zirconium silicon sulfide (space group P4/nmm)
functional: r²SCAN+D3
remark: the same as without the splitting, since it is a metal in r²SCAN+D3
highest phonon frequency as q → 0 including the nonanalytic term: 353 cm⁻¹

In2BP3O12 (space group P63/m)
functional: r²SCAN
cell parameter a: 8.213 Å
experiment: a = 8.17, c = 7.737 Å (293 K, diffraction)

211 MAX phase Ta2AlC
functional: SCAN
cell volume per atom: 14 Å3/atom

gamma-cuprous bromide (space group F-43m)
functional: LAK
cell parameter a: 5.779 Å
experiment: a = 5.68 Å (cubic)

YNiAl2 (space group Cmcm)
functional: HSEsol
cell parameter a: 3.982 Å
lattice parameter b: 10.231 Å
cell length c: 6.793 Å

D022 VNi3
functional: MS2
magnetization M: 0.0 μB per atom

bytízite (Cu3SbSe3)
functional: r²SCAN+D3
E_f: -0.2 eV atom⁻¹
experiment: formation enthalpy -164 kJ/mol (at 298 K, by electromotive force measurements)

Li2In2GeSe6 (space group Cc), lattice parameters and atomic positions from r2SCAN+rVV10
functional: LAK
computed smallest direct gap: 1.94 eV
experiment: band gap 2.3 eV